CsMnCl3 [R-3m]; DFT (PBEsol) (remark: not the ground state); mean atomic volume 26.9 Å³/atom [experiment: volume = 27.94 Å³/atom (diffraction)]
LaH3O3 [P63]; DFT (PBEsol); minimum optical phonon frequency ω_min at the Γ point (imaginary modes negative) 110.1 1/cm; average high-frequency dielectric constant 3.536; n_avg (long-wavelength limit, mean over directions) 1.880; optical anisotropy Δn (n_e − n_o) 0.064 [experiment: LaH3O3 (P63/m): refractive index = 1.76 (at 589 nm)]
HfTaNbZrO₈ [Cmm2], +1% [100] uniaxial strain; DFT (PBE); mean atomic volume 12.6 Å³/atom
Li₇NbO₆ [R3]; DFT (PBE); electron effective mass m* 2.48 m0
W₂MnNi₃Ga₂ [Pn-3m]; DFT (PBE); maximum site-projected spin moment 0.930 μB
calomel (mercury(I) chloride); r2SCAN+D3(BJ); formation energy from the elements -0.71 eV atom⁻¹ [experiment: formation enthalpy = -265.2 kJ/mol for Hg2Cl2 (compiled standard thermodynamic table)]
CaZn₂P₂ [P-3m1], (0001) in-plane biaxial strain of +2%, no out-of-plane cell relaxation; PBEsol+D3(BJ); electron effective mass m* 0.32 m0
Pb₃CdSe₄ [C2/m], ε_biax = +1.5% in the (100) plane; GFN1-xTB (tight binding); mean atomic volume 25.9 Å³/atom